Computed values

Task: estimate the SCAN+rVV10 result for Ba$_3$PtAu$_2$P$_3$ (space group R32, #155).
Answer: calculated band gap 0.00 eV

When Cd0.5Zn0.5S0.5Se0.5 (wurtzite, P63mc) is measured, the band gap is 2.45 eV (film, 300 K, optical transmission).
Task: estimate the HSE06 result for CdZnSSe (space group R3m, #160) (-3% uniaxial strain along [0001]).
Answer: calculated band gap 1.78 eV

Task: estimate the HSE06 result for Au$_3$InSnBi (space group R3, #146).
Answer: calculated band gap 0.00 eV

Q: What does LDA give for GaY$_2$ScN$_4$ (space group Cm, #8)?
A: The calculated band gap is 0.61 eV.

Task: estimate the LDA result for W$_4$Se$_5$Te$_3$ (space group P3m1, #156) (+1% uniaxial strain along [1-100]).
Answer: calculated band gap 0.42 eV

Q: What does PBE0 give for Bi$_2$S$_2$Te (space group C2/m, #12) (+1.5% uniaxial strain along [100])?
A: The calculated band gap is 2.21 eV.

Q: What does mBEEF give for Nb$_2$CSb MAX phase?
A: The calculated band gap is 0.00 eV.

As measured, Al0.5In0.5P (alloy, F-43m) has a smallest direct gap of 2.69 eV (film, 5 K).
Task: estimate the r2SCAN result for InAlP$_2$ (space group Pmmn, #59).
Answer: calculated band gap 0.00 eV

Q: What does HSE06 give for Ge$_5$Si (space group P3m1, #156) (+0.8% uniaxial strain along [0001])?
A: The calculated band gap is 0.97 eV.

Q: What does r²SCAN+D3(BJ) give for In3GaTe2Se2 (space group R3m) (+1.5% shear strain between [1-100] and [11-20])?
A: The calculated band gap is 0.29 eV.

Q: What does HSE06 give for CaLaZr$_2$O$_6$ (space group R32, #155)?
A: The calculated band gap is 0.00 eV.

Task: estimate the PBEsol result for chalcopyrite ZnGeSb$_2$ (-3% biaxial strain in the (001) plane).
Answer: calculated band gap 0.00 eV

Task: estimate the B3LYP result for MgB$_2$GeN$_4$ (space group I$\bar{4}$2m, #121).
Answer: calculated band gap 5.10 eV

Task: estimate the r²SCAN+SOC result for ZrCu$_2$Ni$_2$Ga (space group Imm2, #44) (+1% biaxial strain in the (001) plane).
Answer: calculated band gap 0.00 eV

In experiments on Ir (fcc, Fm-3m), the band gap is 0 eV (a metal, no gap).
Q: What does r2SCAN give for hcp Ir (space group P63/mmc)?
A: The calculated band gap is 0.00 eV.

Q: What does HISS give for HfNb2O4 (space group I41/amd) (on the lattice of HfV2O4)?
A: The calculated band gap is 0.00 eV.

When WMoSe2S2 (alloy, P63/mmc) is measured, the optical gap is 1.74 eV (nanostructure, UV-Vis absorbance).
Q: What does r²SCAN50 give for WMoSe2S2 (space group P1)?
A: The calculated band gap is 3.29 eV.

Q: What does HSE06 give for V$_6$B$_3$C (space group Amm2, #38) (on the lattice of Mo6B3C)?
A: The calculated band gap is 0.00 eV.

Q: What does ωB97X give for BeZnSn2As4 (space group I-42m) (remark: doubtful: the k-points may have missed a band edge, or a crossing of bands)?
A: The calculated band gap is 4.87 eV.

Task: estimate the TM result for Ag$_2$MgI$_4$ (space group P$\bar{4}$2m, #111).
Answer: calculated band gap 2.45 eV

Task: estimate the r²SCAN+SOC result for Sc2Pd3In2 (space group R-3m).
Answer: calculated band gap 0.00 eV

Task: estimate the HISS result for NbRuIrCo (space group Pmmm) (at 1.5 GPa).
Answer: calculated band gap 0.00 eV

Task: estimate the GW (G₀W₀@HSE06) result for TiSnS$_4$ (space group I$\bar{4}$, #82).
Answer: calculated band gap 2.64 eV

Q: What does HSE06 give for HfZr$_2$VN$_4$ (space group P$\bar{6}$m2, #187)?
A: The calculated band gap is 0.00 eV.